When a freestanding sheet of Mo2ReS5Se (uniaxial Δa/a0 = -1%, with a the shortest lattice vector) is calculated with WC (remark: doubtful), the work function Φ is 4.45 eV.
When tetragonal SnSb (space group #123) (+1.5% uniaxial deformation along [110], cell otherwise fixed) is calculated with DFT-PBE (remark: doubtful), the mean Fermi speed is 11.29 10⁵ m/s and the elastic strain energy is 1.609 meV per atom.
We ran PET-OMat-S (machine-learned potential) on monoclinic Ru2CoNi (space group #10) and found that its enthalpy of formation is 0.37 eV atom⁻¹.
We ran r2SCAN+D3(BJ) on WZrTe4 (space group Cm) (at 3 GPa) and found that its a-axis length is 13.53 Å, its length of lattice vector b is 3.643 Å, its c lattice constant is 6.377 Å, its mass density is 8.431 g/cc, its mean nearest-neighbour (NN) spacing is 2.753 Å and its average of the 6 shortest interatomic distances from the Zr site is 2.848 Å.
We ran MACE-MPA-0 (machine-learned potential) on trigonal PbHgZnS3 (space group #156) and found that its C11 is 54.50 GPa, its C12 is 33.93 GPa, its C13 is 28.16 GPa, its C33 is 77.01 GPa and its C44 is -13.08 GPa.
We ran DFT-PBE on cubic Mo2Rh (space group #225) and found that its enthalpy of formation is 0.75 eV atom⁻¹.
When cubic GeTe is calculated with DFT-r2SCAN, the cell volume per atom is 26.6 Å³/atom. When it is measured, the volume is 27.16 Å³/atom (diffraction).
When monoclinic ordered In0.5Ga0.5Sb (space group #8) (Cm ordered phase) is calculated with DFT-HSE06 (remark: doubtful: it includes the strain energy of another functional's geometry), the total energy with respect to the P1-ordered phase is 6.932 meV per atom.
We ran DFT-r2SCAN on AlB2-type NbB2 (space group #191) and found that its cell volume per atom is 9.3 Å³/atom.
When WSnSe4 (space group P-6m2) is calculated with DFT (LDA), the density of states within about 0.2 eV of the Fermi energy is 0.312 states/eV per atom.
When trigonal Ta6CN2 (space group #149) is calculated with DFT-PBE (remark: without LO-TO splitting), the highest Γ-point phonon frequency is 676 1/cm.
When monoclinic ZrSSe (space group #12) is calculated with HSE06@PBE, the computed minimum vertical band gap is 1.278 eV.
When tetragonal Pb2TiSnO6 (space group #107) ((001) biaxial strain, ε = +1%) is calculated with DFT-PBE, the lattice strain Δd/d0 of the (001) planes is -2.021 %.
We ran DFT-PBE on a freestanding sheet of PtSSe and found that its enthalpy of formation is -0.36 eV atom⁻¹.
We ran HSE06@PBE on tetragonal Ba3ZrHf2O9 (space group #123) (under uniaxial strain of +1.5% in the [001] direction) and found that its computed minimum vertical band gap is 5.411 eV.
We ran LAK on cubic Sr2HfPbO6 (space group #225) and found that its cell volume per atom is 14.8 Å³/atom.